Simulation summary

We ran PBEsol on LaPtAs (space group I4₁md, no. 109) and found that its elastic constant C33 is 215.9 GPa, its elastic constant C44 is 35.50 GPa, its Poisson's ratio (Hill average) is 0.344, its longitudinal speed of sound in a polycrystal is 4.109 km/s, its transverse speed of sound in a polycrystal is 2.003 km/s and its elastic Debye temperature is 238.8 K.
When NbSe₂ (space group Pa-3, no. 205) is calculated with rev-vdW-DF2, the transverse speed of sound in a polycrystal is 2.085 km/s and the elastic Debye temperature is 251.4 K. Experimentally, NbSe2 (layered hexagonal, P63/mmc) has a Debye temperature of 224 K (single crystal, calorimetric, specific heat).
We ran optB86b-vdW on LaSb (space group P4/mmm, no. 123) (same cell size and shape as PuSb) and found that its calculated band gap is 0.00 eV. When unstrained LaSb (NaCl type, Fm-3m) is measured, the band gap is 0 eV (a metal, no gap).
When MgSnB4 (space group P6/mmm) is calculated with HSE06 (remark: doubtful: it includes the strain energy of another functional's geometry), the formation energy is 0.30 eV/atom.
We ran PET-MAD-S 1.6 (machine-learned potential) on TiMo₃Si₈ (space group Pm, no. 6) and found that its volume is 14.2 Å³/atom.
We ran r2SCAN on Pt₃AuPd₂Cu₆ (space group I4mm, no. 107) (+3% (100) biaxial strain, out-of-plane dimension fixed) and found that its calculated band gap is 0.00 eV.
We ran PBEsol on Au₇Ni₂In₂ (space group C2/m, no. 12) and found that its density of states within about 0.4 eV of the Fermi level is 0.794 states/eV per atom.
When GdY₃Cu₂O₈ (space group Amm2, no. 38) (+2% strain along the [010] axis, no transverse cell relaxation) is calculated with CHGNet 0.3.0 (machine-learned potential), the energy relative to the unstrained cell is 4.255 meV/atom and the uniaxial stress, positive in tension is 5.281 GPa.
When Au₁₂Zn₃Cu (space group Im-3m, no. 229) ((001) in-plane biaxial strain of -1.2%) is calculated with r2SCAN (remark: doubtful: the k-mesh, or the interpolation on it, may be too coarse), the density of states within about 0.4 eV of the Fermi level is 0.306 states/eV per atom.
When Ni₂SSe₂ (space group R-3m, no. 166) (at p = 6 GPa) is calculated with r2SCAN+rVV10, the volume is 14.9 Å³/atom.
We ran SOGGA on Rh₄Co₅ (space group I4/mmm, no. 139) and found that its density of states within about 0.2 eV of the Fermi level is 1.411 states/eV per atom, its spin polarisation near the Fermi level is -13.52 % and its largest spin moment on one atom is 1.573 μB.
We ran M05 on LiZn₂ScO₄ (space group Ama2, no. 40) and found that its calculated band gap is 5.40 eV.